Task: estimate the LDA result for Cu₃Sn (P6₃/mmc, No. 194).
Answer: electronic DOS in a window of about ±0.2 eV centered on the Fermi energy 0.249 states/eV per atom

Task: estimate the MACE-MPA-0 (machine-learned potential) result for Ga3Al2P3Bi2 (R3m).
Answer: bulk modulus B0 54 GPa

Q: What does GW (G0W0 from PBE) give for wurtzite gallium(III) phosphide (P6₃mc, No. 186)?
A: The calculated band-gap energy is 2.02 eV.
Experimentally, GaP (P63mc) has a band gap of 2.19 eV (nanostructure, film, 10 K, photoluminescence excitation).

Q: What does B3LYP give for beta-HGaO2 (Pmn21)?
A: The calculated Eg^dir is 5.567 eV.
Experimentally, HGaO2 (α, Pnma) has an optical gap of 5.27 eV (direct allowed transition, sol-gel dip-coated film on quartz, UV-VIS absorption).

Q: What does PBE give for AlGa₂N₃ (P3m1, No. 156)?
A: The crystal density is 5.066 g/cm^3, the mean nearest-neighbour distance is 1.934 Å, the lattice constant a is 3.187 Å, the lattice parameter c is 15.53 Å and the mean distance between the aluminum site and the 4 closest atoms is 1.922 Å.

Q: What does PBE0 give for InAlO₃ (P6₃/mmc, No. 194)?
A: The calculated band-gap energy is 4.49 eV.

Task: estimate the PBE result for AlBNP (P3m1) (at 5 GPa) (remark: without LO-TO splitting).
Answer: ω_max(Γ) 854 cm^-1

Q: What does RPBE give for Ga₆PAs₂Sb₃ (Pm, No. 6) (on the lattice of In6PAs2Sb3)?
A: The electronic DOS in a window of about ±0.4 eV centered on the Fermi energy is 0.077 states/eV per atom.

Q: What does PET-MAD-S 1.6 (machine-learned potential) give for Ge₃SSeTe (Cm, No. 8)?
A: The frequency of the lowest Γ-point optical mode (negative values denote imaginary frequencies) is 68.60 cm^-1.

Task: estimate the r2SCAN result for ordered SnS₀.₅Se₀.₅ (P4/mmm, No. 123).
Answer: volume per atom 26.0 Å^3/atom

Task: estimate the PBEsol result for scandium orthophosphate (I4̄, No. 82) (remark: doubtful).
Answer: speed of sound (longitudinal, polycrystalline) 5.438 km/s

Q: What does EAM (force field) give for hcp copper (P6₃/mmc, No. 194) (+2% uniaxial strain along [11-20])?
A: The strain-induced change in total energy is 1.604 meV/atom and the longitudinal stress in uniaxial tension (+) or compression (−) is 2.067 GPa.

Task: estimate the MACE-MPA-0 (machine-learned potential) result for LiAg₂ (P6̄2m, No. 189).
Answer: volume per atom 16.9 Å^3/atom

Q: What does PBE+D3(BJ) give for ordered In₀.₇₅Ga₀.₂₅Te₀.₅Se₀.₅ (P3m1, No. 156) (-2.4% biaxial strain in the (0001) plane)?
A: The lattice constant a is 4.016 Å, the lattice parameter c is 17.16 Å, the crystal density is 5.731 g/cm^3, the mean nearest-neighbour distance is 2.677 Å, the minimum distance from In to its nearest neighbors is 2.619 Å and the largest In–ligand distance in the first coordination shell is 2.799 Å.

Task: estimate the revPBE result for Al3GaN4 (Pm-3m) (at 4 GPa).
Answer: frequency of the lowest Γ-point optical mode (negative values denote imaginary frequencies) 221.7 cm^-1

Task: estimate the GW (G0W0 from LDA) result for LN (P4mm, No. 99).
Answer: calculated Eg^dir 4.446 eV
In experiments on LiNbO3 (R3c), the smallest direct gap is 4.0 eV (single crystal, 298 K, direct transition).

Q: What does PET-MAD-S 1.6+D3(BJ) (machine-learned potential) give for AsSbSTe₂ (R3m, No. 160) (at 4 GPa) (remark: without LO-TO splitting)?
A: The ω_max(Γ) is 213 cm^-1.

Task: estimate the PBE result for Fe₃GaBi (R3̄m, No. 166) (-0.8% biaxial strain in the (0001) plane).
Answer: εzz (z normal to the (0001) plane) 0.458 %

Q: What does r2SCAN give for CdP2 (Pna21)?
A: The crystal density is 4.134 g/cm^3, the mean nearest-neighbour distance is 2.295 Å, the lattice constant a is 9.936 Å, the unit-cell parameter b is 5.429 Å, the lattice parameter c is 5.193 Å and the shortest Cd nearest-neighbor distance is 2.554 Å.
Measurements on it find a density of 4.19 g/cm³ (α, single crystal, directly measured density) and a = 9.9, b = 5.408, c = 5.171 Å (diffraction, on the paper's own axes).

Task: estimate the PET-OMat-S (machine-learned potential) result for Zr3CN2 (P-3m1) (-1.5% biaxial strain in the (11-20) plane).
Answer: strain-induced change in total energy 8.269 meV/atom and mean in-plane stress σ∥ (positive = tensile) -7.220 GPa

Task: estimate the PET-OMat-S (machine-learned potential) result for YAlAs2 (P4/mmm).
Answer: bulk modulus B0 78 GPa

Q: What does r2SCAN give for nickel germanide (P6₃/mmc, No. 194)?
A: The electronic DOS in a window of about ±0.2 eV centered on the Fermi energy is 0.450 states/eV per atom and the ⟨vF⟩ is 7.179 10⁵ m/s.

Q: What does PBEsol give for InGaAl₄As₆ (P3m1, No. 156)?
A: The volume per atom is 23.7 Å^3/atom.

Q: What does PBE give for Ge8Si7C (Cm) (-2.4% uniaxial strain along [001])?
A: The electronic DOS in a window of about ±0.4 eV centered on the Fermi energy is 0.078 states/eV per atom.

Task: estimate the PBE result for Ag₂CeAs₂ (P3̄m1, No. 164) (-0.5% biaxial strain in the (10-10) plane).
Answer: lattice parameter c 6.796 Å, crystal density 7.547 g/cm^3, mean nearest-neighbour distance 2.739 Å, minimum distance from As to its nearest neighbors 2.688 Å, largest As–ligand distance in the first coordination shell 2.952 Å and εzz (z normal to the (101̄0) plane) 0.404 %

Q: What does PBE give for BiAlPAs (P3m1, No. 156)?
A: The frequency of the lowest Γ-point optical mode (negative values denote imaginary frequencies) is 41.94 cm^-1.

Q: What does optB88-vdW give for TaNbCrN3 (Imm2) (remark: doubtful: it includes the strain energy of another functional's geometry)?
A: The ΔHf is -1.15 eV per atom.

Task: estimate the r2SCAN result for Sc₄Al₃N₇ (R3̄m, No. 166).
Answer: volume per atom 10.1 Å^3/atom

Q: What does GFN1-xTB (tight binding) give for GeSi₅C₆ (P3m1, No. 156) (on the lattice of SnSi5C6)?
A: The arithmetic mean of the Voigt and Reuss shear moduli is 129.8 GPa, the VRH-averaged elastic modulus E is 316.4 GPa, the C11 is 378.0 GPa, the C12 is 113.7 GPa and the C13 is 73.18 GPa.

Task: estimate the revTPSS result for Pb₂SrP₂O₈ (R3̄m, No. 166).
Answer: calculated band-gap energy 4.12 eV

Q: What does SevenNet-l3i5 (machine-learned potential) give for cubic CsO4Cl (F-43m) (+1.2% biaxial strain in the (111) plane)?
A: The volume per atom is 22.2 Å^3/atom.
When unstrained CsO4Cl (F-43m) is measured, the volume is 21.01 Å³/atom (diffraction).

Q: What does PBE give for YInAl2N4 (P4/mmm)?
A: The calculated Eg^dir is 0.924 eV.